Calculated properties

Task: estimate the r2SCAN result for trigonal CoAgSn2 [P-3m1].
Answer: DOS near E_F (about ±0.2 eV) 0.611 states/eV per atom and average Fermi velocity 5.785 10⁵ m/s

Q: What does LDA give for Zn4AlGaO7 [P63/mmc] (remark: doubtful: it includes the strain energy of another functional's geometry)?
A: The formation enthalpy is -2.0 eV atom⁻¹.

Q: What does LDA give for Ti4CdAu [Pmmn]?
A: The DOS near E_F (about ±0.4 eV) is 0.945 states/eV per atom.

Q: What does PBEsol give for monoclinic Ga3Al2N4Sb [Cm] (+3% biaxial strain in the (001) plane)?
A: The lattice parameter a is 11.46 angstrom, the lattice constant b is 3.324 angstrom, the c-axis lattice parameter is 8.372 angstrom, the ρ is 5.387 g/cm^3, the nearest-neighbor distance averaged over all atoms is 2.026 angstrom and the shortest bond length from N to its first coordination sphere is 1.952 angstrom.

Q: What does mBJ give for orthorhombic C8O4Se2 [Pca21] (on the lattice of C8O4S2)?
A: The electron effective mass is 3.18 mₑ.

Q: What does SCAN+rVV10 give for trigonal Ga3B3As4Sb2 [P3m1]?
A: The formation enthalpy is 0.0 eV atom⁻¹.

Q: What does SCAN+rVV10 give for tetragonal Nb5Mn4Ru [P4/mmm]?
A: The cell volume per atom is 14 A^3/atom.

Task: estimate the WC result for ZnSe (started as R3m) (remark: doubtful: it includes the strain energy of another functional's geometry).
Answer: energy difference ΔE vs. the rock salt (B1) structure -259.2 meV atom⁻¹

Q: What does PET-OMAD-S (machine-learned potential) give for C15 ZrCr2 [Fd-3m]?
A: The cell volume per atom is 15 A^3/atom.
In the lab, it shows a volume of 15.65 Å³/atom (diffraction).

Task: estimate the PBEsol result for a two-dimensional structure of ordered AgBr0.5I0.5 (remark: doubtful).
Answer: valence band maximum below the vacuum level 5.9 eV

Q: What does r2SCAN+rVV10 give for Ti2Ru7 [Fmmm]?
A: The DOS near E_F (about ±0.2 eV) is 1.194 states/eV per atom.

Task: estimate the MS0 result for BaSrMgLaTe4 [P2/m].
Answer: DOS near E_F (about ±0.2 eV) 0.373 states/eV per atom

Q: What does PBEsol give for MnFe3Co3 [Fmm2]?
A: The net magnetization is 2.0 Bohr magnetons per atom.

Q: What does LDA give for tetragonal ScNi2Zn [P4/mmm]?
A: The cell volume per atom is 13 A^3/atom.

Task: estimate the r2SCAN+D3(BJ) result for rhombohedral ScIn2S4 [R-3m] (on the lattice of ScIn2Se4).
Answer: nearest-neighbor distance averaged over all atoms 2.540 angstrom and average S-site bond length (first coordination sphere) 2.590 angstrom

Task: estimate the PBEsol result for Sc5Co [C2/m] (+1% biaxial strain in the (001) plane).
Answer: DOS near E_F (about ±0.2 eV) 1.303 states/eV per atom, strain energy 1.530 meV atom⁻¹ and half-trace of the in-plane stress tensor (compression negative) 1.312 GPa